CuLi2O2 [Immm] by PBE+D3 => net spin moment 0.00 μ_B/atom [lab value: saturation moment per atom 0.198 μB (single crystal, in a saturating field, 1.45 K, pulsed-field magnetization to 60 T)]